Calculated properties

- YTaO4 in Cmc21: r2SCAN meta-GGA a-axis length 3.853 angstrom, cell length b 15.13 angstrom, cell length c 5.414 angstrom, density ρ 7.025 g/cm³, mean distance to the closest neighbouring atom 1.999 angstrom, shortest Ta–neighbor distance in the first coordination shell 1.877 angstrom [expt.: YTaO4 (phase not stated): density 7.5 g/cm³ (Nb-activated phosphor)]
- F6FePt in P-31c: DFT (PBEsol) lowest optical phonon frequency at Γ (imaginary shown as negative) -191.0 cm⁻¹
- In4GaAs4P in R3m: PET-OMAD-S (machine-learned potential) C44 22.96 GPa, Poisson's ratio (Hill) 0.298, Vickers hardness predicted by an empirical model 3.981 GPa, longitudinal sound velocity v_l (polycrystalline) 4.134 km/s, aggregate shear-wave velocity V_S 2.217 km/s, elastic-constant Debye temperature T_D 246.9 K
- HgTe (mercury telluride) in P-3m1: DFT-LDA volume 30.3 A^3/atom [expt.: HgTe (F-43m): volume 33.85 Å³/atom (diffraction)]
- Al3Co4Ge in Pmmm, uniaxial strain ∥ [001]: -2%: PET-OMat-S (machine-learned potential) E_strain 2.050 meV per atom, uniaxial normal stress (compression negative) -2.707 GPa
- Ni2CuSn in Fm-3m, at 4 GPa: HSE06 hybrid DFT density of states N(E) averaged over approximately E_F ± 0.2 eV 0.360 states/eV per atom, mean magnitude of the group velocity on the Fermi surface 9.249 10⁵ m/s
- 4Hc-tantalum diselenide, under biaxial strain of +0.5% in the (0001) plane: r2SCAN+D3(BJ) a-axis length 3.467 angstrom, cell length c 25.64 angstrom, density ρ 8.432 g/cm³, mean distance to the closest neighbouring atom 2.597 angstrom, shortest Ta–neighbor distance in the first coordination shell 2.595 angstrom, distance from tantalum to the furthest atom in its first coordination sphere 2.600 angstrom [expt.: unstrained TaSe2 (2H, P63/mmc): density 8.66 g/cm³; unstrained TaSe2 (4H(c), P63mc): a = 3.436, c = 25.532 Å]
- V2TaGe6 in C222, on the lattice of Hf2TaGe6: HSE06 hybrid DFT calculated E_gap 0.00 eV
- La2Si2O7 (lanthanum disilicate) in C2/m: HSE06 hybrid DFT (remark: doubtful: it includes the strain energy of another functional's geometry) formation energy from the elements -3.36 eV per atom
- Fe3N2 in I4/mmm: PBEsol+SOC density of states N(E) averaged over approximately E_F ± 0.2 eV 0.835 states/eV per atom, highest spin magnetic moment among all atomic sites 2.126 μ_B, magnitude of the largest atomic orbital magnetic moment 0.071 μ_B
- Cr8Ir in I4/mmm: vdW-DF-cx density of states N(E) averaged over approximately E_F ± 0.2 eV 1.013 states/eV per atom
- HfTe6TiV in P3m1: TM density of states N(E) averaged over approximately E_F ± 0.2 eV 0.556 states/eV per atom, spin polarisation near the Fermi level 43.82 %, highest spin magnetic moment among all atomic sites 1.476 μ_B
- Bi2GaSr in P4/mmm: HSE06 hybrid DFT calculated E_gap 0.00 eV
- Mg3O6Sn2Zn in P4mm, P = 1.5 GPa: DFT-LDA harmonic mean of the directional hole effective masses 1.850 m_e
- Mg4Ge3Se5Te2 in R3m, -2% biaxial strain in the (0001) plane: HSE06 hybrid DFT strain along the (0001) plane normal 1.461 %
- Au2CdLaZn2 in P-3m1, uniaxial strain ∥ [11-20]: +0.75%: DFT (PBEsol) density of states N(E) averaged over approximately E_F ± 0.2 eV 0.542 states/eV per atom, E_strain 0.423 meV per atom, uniaxial normal stress (compression negative) 0.760 GPa
- rock-salt KBr in Fm-3m, +3% uniaxial strain along [111], other dimensions held: DD-RSH-CAM calculated E_gap 7.56 eV [expt.: unstrained KBr (Fm-3m): band gap 7.3 eV (threshold of recombination-luminescence excitation)]
- CoIn12Ni in I4/mmm, under biaxial strain of -0.75% in the (110) plane: DFT (PBEsol) calculated E_gap 0.00 eV
- CaCr2S4 in P2/m, spins 120° spiral: DFT (PBEsol) highest spin magnetic moment among all atomic sites 2.869 μ_B, E − E(FM start) -2.207 meV per Cr atom
- Cl6KLiMn in P312: MACE-MPA-0 (machine-learned potential) formation energy from the elements -1.45 eV per atom
- C7H5NS5 in P-1, uniaxial strain ∥ [100]: -0.5%: rVV10 effective mass of electrons 1.29 m_e
- Sc2Se3Sn3Te3 in C2/m: DFT (PBEsol) formation energy from the elements -0.73 eV per atom
- AgHg3 in Pmm2: WC (remark: doubtful: it relaxed to a cell whose proportions differ from the given one's by over 8%) formation energy from the elements -0.10 eV per atom
- As2Cu2KNaRb2 in Pm: r2SCAN meta-GGA volume 28.3 A^3/atom
- brookite titanium dioxide, +3.38% [001]/[010] shear strain: DFT (PBEsol) E_strain 3.273 meV per atom, shear stress τ 2.904 GPa
- Al3Co2Ta in P4/mmm: DFT (PBEsol) (remark: without LO-TO splitting) maximum zone-center phonon frequency (no LO-TO splitting) 394 cm⁻¹
- Ni2PdSi2 in I4/mmm, P = 2 GPa: r2SCAN meta-GGA volume 12.8 A^3/atom
- In6O12W in R-3, under biaxial strain of +0.8% in the (10-10) plane: DFT (PBEsol) E_strain 1.032 meV per atom, avg. in-plane stress (+ = tension) 1.883 GPa, harmonic mean of the directional hole effective masses 6.748 m_e
- PbS3Sn2 in P-3m1, lattice parameters set to PbSn2Se3 values: GW (G0W0@HSE06) calculated direct gap E_g,dir 0.568 eV
- In4NiPd5 in C2/m: optB88-vdW (remark: doubtful) density of states N(E) averaged over approximately E_F ± 0.2 eV 0.406 states/eV per atom
- Pb2BiTaO6 in C2/m, -2% biaxial strain in the (100) plane: rev-vdW-DF2 calculated E_gap 1.88 eV
- GdNi2Ge2 in I4/mmm: DFT (PBEsol) volume 15.8 A^3/atom